At the HISS level, Ti2PdPtZn2In2 [P-4m2] shows a volume per atom of 16.3 Å³/atom. At the DFT (LDA) level, CrB-type nickel monoboride shows a volume per atom of 7.6 Å³/atom. Experimentally, it has a volume of 8.02 Å³/atom (diffraction). According to HSEsol, orthorhombic cobalt monoboride (CoB) [Pnma] has a volume per atom of 7.3 Å³/atom. Experiment gives it a volume of 7.86 Å³/atom (diffraction). At the HSEsol level, Li3Pb [Fm-3m] (at 3 GPa) shows a volume per atom of 16.4 Å³/atom. When Li3Pb (Fm-3m) at ambient pressure is measured, the volume is 18.69 Å³/atom (diffraction). At the PET-OMat-S (machine-learned potential) level, tetragonal CrAl₃ [I4/mmm] (remark: not the ground state) shows a volume per atom of 14.5 Å³/atom. According to PET-OMat-S (machine-learned potential), KGaTe2 [I-42d] has a volume per atom of 38.1 Å³/atom. According to DFT-PBEsol, trigonal Mg₂HgZn₅Te₈ [P3m1] has a volume per atom of 30.0 Å³/atom. According to rVV10, LuBiO3 [R3c] has a volume per atom of 15.5 Å³/atom. According to PET-OMAD-S (machine-learned potential), orthorhombic Ga2Se3 [Imm2] has a volume per atom of 24.4 Å³/atom. Experimentally, Ga2Se3 (Cc) has a volume of 24.56 Å³/atom (diffraction). According to DFT-r2SCAN, Zn2Ga3AlO8 [R-3m] (+3% biaxial strain in the (0001) plane) has a volume per atom of 10.5 Å³/atom. At the PET-OMat-S (machine-learned potential) level, orthorhombic CdHgSe₂ [Pmn2₁] shows a volume per atom of 30.4 Å³/atom. At the MACE-MPA-0 (machine-learned potential) level, Ta2Mn2Ir3Rh [Fmmm] shows a volume per atom of 14.8 Å³/atom. At the PET-MAD-S 1.6 (machine-learned potential) level, hexagonal CuSnAs [P6₃mc] shows a volume per atom of 22.7 Å³/atom. At the DFT-r2SCAN level, monoclinic ScInAl₂N₄ [C2/m] shows a volume per atom of 10.1 Å³/atom. At the DFT (LDA) level, Sc3CoIn2 [P4/mmm] (+2.4% biaxial strain in the (110) plane) shows a volume per atom of 19.0 Å³/atom. At the DFT-HSE06 level, MoNi4 [I4/m] (-1.5% biaxial strain in the (001) plane) shows a volume per atom of 11.1 Å³/atom. In the lab, unstrained MoNi4 (I4/m) shows a volume of 11.66 Å³/atom (diffraction).